Computed values

* BaTiAu4Al4 (P4mm): PBE crystal density 8.693 g/cm^3, mean distance to the closest neighbouring atom 2.685 Å, lattice parameter a 4.403 Å, lattice parameter c 10.65 Å, mean bond length between the Ti site and its 16 nearest neighbours 3.312 Å
* CdZnSSe (P3m1), +1.2% (0001) biaxial strain: PBE frequency of the lowest Γ-point optical mode (negative values denote imaginary frequencies) 46.17 cm-1
* Hf2ZrTiO8 (Pm): PET-MAD-S 1.6 (machine-learned potential) average volume per atom 11.3 Å³ per atom
* TlGaPAs (P3m1), +2% [0001] uniaxial strain: PBEsol (remark: doubtful) mean density of states in a window of roughly ±0.2 eV centred on EF 0.057 states/eV per atom
* ordered Mo0.5W0.5O3 (P4/mmm), +0.5% (001) biaxial strain: LDA (remark: without LO-TO splitting) top zone-centre optical mode 1009 cm-1
* Mg2CdZnO4 (P3m1), P3m1 order with 20% unlike pairs: PBE crystal density 4.508 g/cm^3, mean distance to the closest neighbouring atom 2.014 Å, lattice parameter a 3.364 Å, lattice parameter c 21.83 Å
* Zr3N (R-3c): BLYP density of states at the Fermi energy 0.875 states/eV per atom
* ordered MoSe1.5Te0.5 (P3m1), -1.5% [0001] uniaxial strain: GW (G0W0@PBE) theoretical band gap Eg 0.86 eV [measured: MoSe1.5Te0.5 (alloy, P63/mmc): optical gap 1.42 eV (1 layer, photoluminescence peak)]
* Cd4SnGeSi2N8 (P1): PET-OMAD-S (machine-learned potential) Hill shear modulus 68.77 GPa, E_Hill 179.8 GPa, polycrystalline Poisson's ratio ν (Hill average) 0.307, longitudinal sound velocity vl (polycrystalline) 6.180 km/s, aggregate shear-wave velocity VS 3.260 km/s, θD from the mean sound velocity 461.7 K
* MoSSe, 2D sheet, biaxially strained in plane by +1%: GLLB-SC theoretical smallest direct gap 2.170 eV
* ordered GeS0.5Se1.5 (C2), -1.2% (001) biaxial strain: PBEsol average volume per atom 25.7 Å³ per atom
* Pb2ZrTiO6 (Pmm2): r²SCAN frequency of the lowest Γ-point optical mode (negative values denote imaginary frequencies) 32.28 cm-1
* HfZrO4 (P-4m2), +1.5% biaxial strain in the (001) plane, other dimensions held: SevenNet-0 (machine-learned potential) frequency of the lowest Γ-point optical mode (negative values denote imaginary frequencies) -37.21 cm-1
* AgAu2 (Immm), -3% (001) biaxial strain: TPSS mean density of states in a window of roughly ±0.2 eV centred on EF 0.274 states/eV per atom, Fermi-surface average of vF 11.97 10⁵ m/s
* AlCl3, sheet, +2% biaxial strain in its plane: PBEsol ionization potential (IP) 7.88 eV
* GePb2C2 (R3m), at 6 GPa: rev-vdW-DF2 mean density of states in a window of roughly ±0.2 eV centred on EF 0.308 states/eV per atom